First-principles data

With GGA-PBEsol, we obtain for a (100) slab of ordered TaAs₀.₅P₀.₅ (space group Imm2) (film thickness 5.0 Å) an electronic density of states near the Fermi level (within about 0.2 eV) of 0.693 states/eV per atom.
Calculations on the (100) surface of IrRh5 (space group C2/m) (19.9 Å film) with GGA-PBEsol yield an electronic density of states near the Fermi level (within about 0.2 eV) of 1.413 states/eV per atom.
With GGA-PBE, we obtain for a (101) slab of TlSe-type TlInTe₂ (space group I4/mcm) (film thickness 8.1 Å) (remark: doubtful: it includes the strain energy of another functional's geometry) a specific surface energy of 0.3 J/m2.
Calculations on a 2D sheet of Bi₂Sb₂SeSTe₄ with GGA-PBEsol (remark: doubtful) yield an IP of 5.0 eV.
With GGA-PBEsol, we obtain for Fe2P-type Ni₂P a lattice parameter a of 5.815 Å and a length of lattice vector c of 3.308 Å. As measured, Ni2P (P-62m) has a = 5.857 Å (Fe2P type, XRD).
Calculations on the (001) surface of ZnAs (space group Pbca) (11.5 Å film) with rev-vdW-DF2 yield an IP of 4.9 eV.
With HSE06@PBE, we obtain for the V_Te⁰ defect in a sheet of WSeTe (36-site supercell) (remark: doubtful) an IP of 5.5 eV.
Calculations on the Co_Cr defect in O3-type NaCrS₂ (on 1 of 7 sublattice sites) with PBE+U yield a M_tot per cell of 20 Bohr magnetons and a largest local spin magnetic moment μ_spin of 3.206 Bohr magnetons.
With GGA-PBE, we obtain for the Ag_Zn defect in NiZnSn₂ (space group P3̄m1) (16.7% Ag doping, -2% biaxial strain in the (0001) plane) a lattice parameter a of 4.156 Å, a length of lattice vector c of 5.204 Å, an average of the 8 shortest interatomic distances from the doping site of 2.810 Å and a relative change in volume per atom of 1.244 %.
Calculations on Fe2CoNiB2 (space group Cm) with GGA-PBE yield an electronic density of states near the Fermi level (within about 0.4 eV) of 0.834 states/eV per atom, a spin polarization ratio near the Fermi energy of -38.60 % and a largest local spin magnetic moment μ_spin of 2.004 Bohr magnetons.
With GGA-PBEsol, we obtain for LuB₆ (space group Pm3̄m) an electronic density of states near the Fermi level (within about 0.4 eV) of 0.117 states/eV per atom.
With GGA-PBE, we obtain for α-cristobalite SiO₂ a calculated minimum direct band gap of 5.749 eV. In experiments on SiO2 (P42/mnm), the optical gap is 8.75 eV (single crystal, 290 K, optical absorption threshold).
Calculations on VSiC₂ (space group P3m1) with MACE-MPA-0 (machine-learned potential) yield a mean atomic volume of 11 Å³ per atom.
Calculations on the Sb_Ga⁰ defect in GaBSb₂ (space group R3m) (relative to the pure elements, supercell of 28 atoms) with r2SCAN meta-GGA yield a defect formation energy of 2.4 eV.
With r2SCAN meta-GGA, we obtain for a (010) slab of HfTa₂C₃ (space group Immm) (film thickness 4.5 Å) an average distance from each atom to its closest neighbor of 2.165 Å, a separation of the film's two opposite outermost atomic planes of 2.326 Å and a minimum atomic pair distance r_min of 2.124 Å.
Calculations on the V_Ga⁰ defect in a sheet of GaGeTe (24-site supercell) with RPBE (remark: doubtful) yield an E_vac − EF of 4.7 eV.
Calculations on the Cd_Li defect (11-fold site) in Li₂Si (space group R3̄m) (on 1 of 16 sublattice sites) with PET-MAD-S 1.6 (machine-learned potential) yield an energy of substitution of 0.4 eV.
Calculations on the (010) surface of α-Bi2Pd (space group C2/m) (6.5 Å film) with r2SCAN meta-GGA yield an electronic density of states near the Fermi level (within about 0.2 eV) of 0.478 states/eV per atom.
Calculations on TiAl2 (space group I41/amd) with GGA-PBE yield a lattice parameter a of 3.967 Å and a length of lattice vector c of 24.30 Å. In the lab, it shows a = 3.976, c = 24.36 Å (HfGa2 type).
Calculations on a (001) slab of HfO₂ (space group Pbca) (film thickness 10.2 Å) with GGA-PBE yield a specific surface energy of 1.6 J/m2.
Calculations on a (0001) slab of Pt₂Si₃ (space group P6₃/mmc) (film thickness 6.0 Å) with GGA-PBEsol yield an average distance from each atom to its closest neighbor of 2.401 Å, a separation of the film's two opposite outermost atomic planes of 3.993 Å and a minimum atomic pair distance r_min of 2.344 Å.
With GGA-PBE, we obtain for La4Hf3TiO14 (space group R-3m) an electron effective mass of 2.38 m_0.
With GGA-PBEsol, we obtain for a (101̄0) slab of MgCdZnTe₃ (space group P6₃mc) (film thickness 11.6 Å) a specific surface energy of 0.3 J/m2.
With rVV10, we obtain for a 2D sheet of WReS₃Te (space group P2₁/m) (2-layer-thick film) a cleavage energy Ecl of 0.5 J/m2.
Calculations on the V_P⁰ defect (site 1 of 2) in ordered AlP₀.₇₅As₀.₂₅ (space group Amm2) (32-site supercell) with r²SCAN+D4 (remark: doubtful) yield a M_tot per cell of 0.333 Bohr magnetons and a largest local spin magnetic moment μ_spin of 0.034 Bohr magnetons.
With GGA-PBEsol, we obtain for a (101̄0) slab of Ti₂Ga (space group P6₃/mmc) (film thickness 11.6 Å) an average distance from each atom to its closest neighbor of 2.591 Å, a separation of the film's two opposite outermost atomic planes of 10.36 Å and a minimum atomic pair distance r_min of 2.549 Å.
With GGA-PBEsol, we obtain for δ′-LiAl3 (space group Pm-3m) a mean atomic volume of 16 Å³ per atom.
Calculations on a neutral Ge vacancy in GeSi3 (space group P3m1) (under -1.5% of biaxial strain in the (0001) plane, 36-atom cell, Si-rich) with AM05 (remark: doubtful: it includes the strain energy of another functional's geometry) yield a defect formation energy of 3.2 eV.
Calculations on a (010) slab of Nb₂Se₃ (space group P2₁/m) (film thickness 3.4 Å) with DFT-LDA yield an E_vac − EF of 4.9 eV.
Calculations on Ag₄Al₃GaSe₄Te₄ (space group C2) with GGA-PBE yield a reciprocal of the direction-averaged inverse hole effective mass of 0.260 m_0.
With rev-vdW-DF2, we obtain for SnSiO4 (space group Pmn21) (remark: doubtful: it includes the strain energy of another functional's geometry) a formation enthalpy of -2.2 eV/atom.
Calculations on a (001) slab of Ge (H-terminated 7.1 Å slab) with GGA-PBEsol yield an E_vac − E_CBM of 3.5 eV.